Simulation summary

- Sr₂Cu₂Zn [Immm]: DFT-LDA calculated band gap 0.00 eV
- W₃B₂ [P4/mbm]: GGA-PBEsol bulk resistivity at room temperature 20.6 uOhm cm
- RbKPdBr₄ [Pmmm], under 3 GPa pressure: r2SCANh calculated band gap 2.16 eV
- wolframite-type NiMoO₄, -2% isotropic strain within the (010) plane: r2SCAN meta-GGA (remark: not the ground state) maximum spin magnetic moment on a single atom 1.635 μB, strain energy per atom 7.774 meV atom⁻¹, average in-plane stress (σ_xx + σ_yy)/2 (tensile > 0) -6.043 GPa; vs expt.: unstrained NiMoO4 (C2/m): ordered moment 1.62 μB (for Ni, 1.5 K, neutron powder diffraction)
- Hf₂PdIn [P4/mmm], in the unit cell of Hf₂CuIn: rSCAN electronic density of states near the Fermi level (within about 0.2 eV) 0.758 states/eV per atom, average band velocity magnitude at E_F 3.963 10⁵ m/s
- PbSn₄SeTe₄ [I4mm], +2% isotropic strain within the (100) plane: r2SCAN meta-GGA strain energy per atom 4.345 meV atom⁻¹, average in-plane stress (σ_xx + σ_yy)/2 (tensile > 0) 1.040 GPa
- TiVW [P3m1]: GGA-PBEsol minimum optical phonon frequency ω_min at the Γ point (imaginary modes negative) 162.9 1/cm, ab-plane electron-phonon resistivity at 300 K 29.18 uOhm cm, c-axis ρ_e-ph at 300 K 23.61 uOhm cm, EPC constant λ 0.733, electronic mean free path ℓ at 300 K 3.360 nm
- TiNiAl₂ [P4/mmm]: TM average volume per atom 13.7 Å3/atom
- Mn₃Co [Pmmm]: GGA-PBEsol (remark: doubtful) minimum optical phonon frequency ω_min at the Γ point (imaginary modes negative) 145.0 1/cm
- LaCuGe₃ [I4mm]: r2SCAN meta-GGA average volume per atom 19.7 Å3/atom
- MgLuZn [P6̄2m]: rev-vdW-DF2 average volume per atom 21.4 Å3/atom
- Cd₂Zn₅S₄Se₃ [R3m]: Stillinger-Weber (force field) minimum optical phonon frequency ω_min at the Γ point (imaginary modes negative) 34.05 1/cm
- MgSiO₃ post-perovskite: r2SCAN meta-GGA (remark: without LO-TO splitting) ω_max(Γ) 828 1/cm; vs expt.: MgSiO3 (R-3): highest zone-centre phonon 802 cm⁻¹ (powder, 293 K, Raman spectroscopy)
- Pt3S4O2 [R3]: HSE06+D3(BJ) enthalpy of formation -0.41 eV atom⁻¹
- TiTa2Nb3 [P4/mmm], -3% uniaxial strain along [110]: r2SCAN meta-GGA mean transverse normal strain 1.290 %
- FePtRhGe [F4̄3m]: PBEsol+SOC magnetic moment 0.78 μB/atom
- Hf₂TiMnAl₃ [P6mm], +2% strain along [112̄0], no Poisson relaxation: GGA-PBEsol minimum optical phonon frequency ω_min at the Γ point (imaginary modes negative) 107.8 1/cm
- Fe2Rh6AlGa3 [I4mm]: PBEsol+DMFT largest long-lived d-shell local moment in the paramagnetic state 2.985 μB, largest instantaneous d-shell moment m_inst 3.109 μB
- AuIn2 [P4/mmm], on the lattice of PdIn2: GGA-PBEsol bulk resistivity at room temperature 10.8 uOhm cm; vs expt.: unstrained AuIn2 (Fm-3m): resistivity 6.3 μΩ cm (273 K)
- Sr₂SbBr [I4₁/amd]: MS-B86bl average volume per atom 38.5 Å3/atom
- ScAlNAs [R3m]: GGA-PBEsol (remark: without LO-TO splitting) ω_max(Γ) 659 1/cm
- MoAs2 [C2/m], started as C2: PET-OMAD-S (machine-learned potential) enthalpy of formation -0.32 eV atom⁻¹
- Ca₂HFCl₂ [P4̄m2]: HSE12 bulk modulus 45 GPa
- Ba₃Mg₂As₄ [C2/m], under 1.5 GPa pressure: HSE06 hybrid DFT calculated direct band gap 0.269 eV